First-principles data

With HSE06@PBE, we obtain for C in Cmcm a theoretical minimum vertical band gap of 4.655 eV. In the lab, C (diamond) shows a smallest direct gap of 7.3 eV (E0' transition). With HSE06+D3(BJ), we obtain for Ti2Se5S in Pm a theoretical minimum vertical band gap of 0.824 eV. Calculations on C6H10Cl4N4Pt in P-1 with optB88-vdW yield a theoretical minimum vertical band gap of 2.327 eV. Calculations on YTeF in P6_3/mmc with EV93 yield a theoretical minimum vertical band gap of 1.198 eV. With DD-RSH-CAM, we obtain for In2SnI4 in C2/m a theoretical minimum vertical band gap of 2.402 eV. Calculations on TlAsP2S6 in P2_1 with LMBJ yield a theoretical minimum vertical band gap of 2.828 eV. Calculations on Rb2GeBr4 in I4/mmm with HSE yield a theoretical minimum vertical band gap of 1.738 eV and a harmonic average of the effective mass of holes over crystal directions of 0.173 mₑ. With evGW@r2SCAN, we obtain for K4CuAgSbBi in Cm a theoretical minimum vertical band gap of 2.222 eV. Calculations on NaAgPbSe2 in P2/c with Hartree-Fock yield a theoretical minimum vertical band gap of 7.885 eV. With PBE0, we obtain for HfTi2S6 in P-31m a theoretical minimum vertical band gap of 2.265 eV. With DD-RSH-CAM, we obtain for Rb2CaMgAs2 in P-4m2 a theoretical minimum vertical band gap of 2.067 eV. With GW (G0W0 from r2SCAN), we obtain for Rb2PdH6 in Fm-3m (-0.5% biaxial strain in the (001) plane) a theoretical minimum vertical band gap of 6.164 eV. With GGA-PBEsol, we obtain for Cs3TaSe3Te in Cmc2_1 a theoretical minimum vertical band gap of 2.045 eV. Calculations on HgMg4Se2Te3 in R3m (+1.6% uniaxial strain along [11-20]) with PBE0 yield a theoretical minimum vertical band gap of 2.156 eV. Calculations on Mn2GeSe4 in I-42m with DFT-LDA yield a theoretical minimum vertical band gap of 0.765 eV. Calculations on ordered CsSbTe0.5Se1.5 in P1 with B3LYP yield a theoretical minimum vertical band gap of 2.549 eV. Calculations on Na3TaO4 in I-42m with HSE yield a theoretical minimum vertical band gap of 5.578 eV. With r2SCAN+rVV10, we obtain for ordered Sc0.25Ga0.5Al0.25N in Pm (at 6 GPa) a theoretical minimum vertical band gap of 3.384 eV. With r²SCAN, we obtain for BaZrN2 in P4/nmm (+3% uniaxial strain along [001]) a theoretical minimum vertical band gap of 1.526 eV. Experiment gives unstrained BaZrN2 (P4/nmm) a smallest direct gap of 1.99 eV (298 K, diffuse reflectance). Calculations on Cd4SnSiO8 in P3m1 with optPBE-vdW yield a theoretical minimum vertical band gap of 0.669 eV. With MGGAC, we obtain for NaTaF6 in P4_2/mcm a theoretical minimum vertical band gap of 6.902 eV. Calculations on ordered Pb3CdTe0.5S0.5Se3 in I4mm with HSE yield a theoretical minimum vertical band gap of 0.602 eV. With HSE, we obtain for Rb2GeSb2 in Ibam (on the lattice of Rb2SnSb2) a theoretical minimum vertical band gap of 1.183 eV, a VRH shear modulus G of 7.08 GPa, an E_Hill of 17.40 GPa, an isotropic Poisson ratio (VRH) of 0.229, a polycrystalline P-wave velocity of 2.342 km/s and a speed of sound (shear waves, polycrystal) of 1.388 km/s. With HSE, we obtain for Ag3InP2O8 in C2/m (+1.5% biaxial strain in the (001) plane) a theoretical minimum vertical band gap of 3.303 eV, a harmonic average of the effective mass of holes over crystal directions of 2.237 mₑ, a strain energy of 1.720 meV per atom and a mean in-plane stress σ_∥ (positive = tensile) of 1.567 GPa. Calculations on HfSn2GeO8 in Cmmm with DD-PBE0 yield a theoretical minimum vertical band gap of 4.045 eV. With MS0, we obtain for Nb2Rh2AlSb in I-42d (on the lattice of Nb2Rh2InSb) a theoretical minimum vertical band gap of 0.385 eV. Calculations on Mg6Te5Se in C2/m with HSE yield a theoretical minimum vertical band gap of 1.144 eV. Calculations on HgGaF5 in Immm with GGA-PBEsol yield a theoretical minimum vertical band gap of 2.090 eV. Calculations on Ga4Al3Sb3As4 in Imm2 with revTPSS yield a theoretical minimum vertical band gap of 0.432 eV. With HSE, we obtain for Zr2PtNiSi2 in R3m a theoretical minimum vertical band gap of 1.728 eV and a harmonic average of the effective mass of holes over crystal directions of 0.673 mₑ. Calculations on beta-AgAlO2 (+0.5% uniaxial strain along [010]) with rev-vdW-DF2 yield a theoretical minimum vertical band gap of 1.053 eV. Calculations on cubic LaAlO3 in Pm-3m (+2% biaxial strain in the (001) plane, other dimensions held) with HSE06@PBE yield a theoretical minimum vertical band gap of 5.149 eV. When unstrained LaAlO3 (perovskite, R-3c) is measured, the band gap is 5.6 eV.